Simulation summary

Calculations on Mg4GeHfO8 in P3m1 with PBEsol yield an E_form of -2.65 eV per atom.
With MACE-MPA-0 (machine-learned potential), we obtain for NbMo2CN2 in Pm (remark: without LO-TO splitting) a top zone-centre optical mode of 499 cm^-1.
With PBEsol, we obtain for Al4PtCoCu2 in Cmmm (biaxially strained by +2% in the (100) plane) an electronic density of states near the Fermi level (within about 0.2 eV) of 0.366 states/eV per atom, a spin polarization P close to the Fermi level of -10.01 %, a maximum spin magnetic moment on a single atom of 0.392 μ_B, an E_strained − E_unstrained of 4.027 meV/atom and a direction-averaged in-plane stress σ_ip (positive for tension) of 2.781 GPa.
Calculations on LiOH in P4/nmm (biaxially strained by -1% in the (001) plane) with PBE+D3(BJ) yield a hole effective mass m_h* harmonically averaged over directions of 1.771 m₀, an E_strained − E_unstrained of 0.611 meV/atom and a direction-averaged in-plane stress σ_ip (positive for tension) of -0.821 GPa.
With PET-MAD-S 1.6 (machine-learned potential), we obtain for CdGaCu in Pmmm (biaxially strained by -2.25% in the (001) plane) an E_strained − E_unstrained of 10.58 meV/atom and a direction-averaged in-plane stress σ_ip (positive for tension) of -4.385 GPa.
With PBEsol, we obtain for TiPbLa2O6 in P4/mmm an E_form of -2.43 eV per atom.
Calculations on SnSi3Ge4 in P-43m (biaxially strained by +2% in the (001) plane) with PBEsol (remark: without LO-TO splitting) yield a top zone-centre optical mode of 369 cm^-1.
With PBE, we obtain for Cd6S4SeTe in P3m1 an E_form of -0.58 eV per atom.
With PBE, we obtain for Ru3VHf2As3 in Ima2 a maximum spin magnetic moment on a single atom of 1.270 μ_B.
Calculations on baddeleyite-type NbNO in P21/c (biaxially strained by +1.5% in the (001) plane) with MACE-MPA-0 (machine-learned potential) yield a volume per atom of 11.3 Å³ per atom. In experiments on unstrained NbNO (P21/c), the volume is 10.65 Å³/atom (diffraction).
With SevenNet-l3i5 (machine-learned potential), we obtain for hexagonal WSi2 in P6222 (biaxially strained by +1.6% in the (0001) plane) an E_strained − E_unstrained of 4.361 meV/atom and a direction-averaged in-plane stress σ_ip (positive for tension) of 2.956 GPa.
Calculations on NbTaN2 in P4/mmm with PBE yield a frequency of the lowest Γ-point optical mode (negative values denote imaginary frequencies) of -301.0 cm^-1.
With LDA, we obtain for Ru4NbTi in F-43m (at the lattice parameters of TiNbCo4) an average nearest-neighbor distance of 2.438 angstrom and an average distance from the Ru site to its 6 nearest neighbors of 2.309 angstrom.
With GFN1-xTB (tight binding), we obtain for rutile TiO2 (-1% [100] uniaxial strain) a computed E_gap of 1.47 eV. Experimentally, unstrained TiO2 (rutile, P42/mnm) has a band gap of 3.02 eV (indirect).
Calculations on a nanosheet of W3MoSe6Te2 (uniaxial ΔL/L_0 = -1% along the in-plane direction orthogonal to a shortest lattice vector) with PBEsol (remark: doubtful) yield an electron affinity χ of 3.45 eV.
With PBEsol, we obtain for B4N2AsP in P1 an electronic density of states near the Fermi level (within about 0.2 eV) of 0.139 states/eV per atom.
With PBEsol, we obtain for Ga2Fe3Cr3 in Amm2 an E_form of 0.00 eV per atom.
Calculations on Pd3Ag3Sn2 in Pmm2 with MACE-MPA-0 (machine-learned potential) yield a G_Hill of 21.13 GPa and an isotropic Young's modulus in the Voigt–Reuss–Hill (VRH) scheme of 58.97 GPa.
Calculations on CdNiFe4O8 in R3m (on the lattice of MgNiFe4O8) with r2SCAN yield a maximum spin magnetic moment on a single atom of 4.145 μ_B.
With LDA, we obtain for AlGaTi2 in P4/mmm (+1.5% [110] uniaxial strain) an electronic density of states near the Fermi level (within about 0.2 eV) of 0.829 states/eV per atom and a ⟨v_F⟩ of 3.471 10⁵ m/s.
Calculations on TiRu in Pm-3m (at the lattice parameters of RuAl) with rev-vdW-DF2 yield an electronic density of states near the Fermi level (within about 0.2 eV) of 0.260 states/eV per atom and a ⟨v_F⟩ of 7.732 10⁵ m/s.
With PBEsol, we obtain for SbVCl4I4 in Pmmm (remark: doubtful: it includes the strain energy of another functional's geometry) an E_form of -0.75 eV per atom.
With HSE06, we obtain for ZB GaAs (+3% [110] uniaxial strain) a computed direct gap E_g,dir of 0.785 eV. When unstrained GaAs (sphalerite, F-43m) is measured, the band gap is 1.43 eV (at Γ).
With PBEsol, we obtain for MoZrCS in P-6m2 (P-6m2 site ordering, fraction of unlike pairs = 100%) a volume per atom of 13.7 Å³ per atom.
Calculations on Ga3Fe14Y2C2 in C2/m with PBE yield an a-axis lattice constant of 9.737 angstrom, a length of lattice vector b of 8.544 angstrom, a length of lattice vector c of 6.514 angstrom and an interaxial angle β in the conventional cell of 98.70 degrees.
With MACE-MPA-0 (machine-learned potential), we obtain for InSc2N3 in P4/mmm a volume per atom of 12.0 Å³ per atom.
Calculations on CrAgS2 in R3m (biaxially strained by -3% in the (0001) plane) with PBEsol yield a total magnetic moment per atom of 0.75 Bohr magnetons per atom.
With SevenNet-0 (machine-learned potential), we obtain for Hf2CaBaO6 in I-42m (remark: without LO-TO splitting) a top zone-centre optical mode of 781 cm^-1.
With SCAN, we obtain for Pt4TiTe6Se4 in P3m1 (biaxially strained by +2.4% in the (0001) plane) (remark: doubtful) an electronic density of states near the Fermi level (within about 0.4 eV) of 0.333 states/eV per atom.
Calculations on AgHgO in F-43m with SevenNet-0 (machine-learned potential) yield a frequency of the lowest Γ-point optical mode (negative values denote imaginary frequencies) of -94.45 cm^-1.
Calculations on cubic TiBaO3 in Pm-3m (biaxially strained by -1.5% in the (001) plane) with optB88-vdW yield a m_e* of 0.58 m₀. In experiments on unstrained TiBaO3 (phase not stated), the electron mass is 10 m_e (smallest effective mass, slightly oxygen-deficient).
Calculations on GeSb2Se4 in R3m with rVV10 yield a compression modulus of 39 GPa.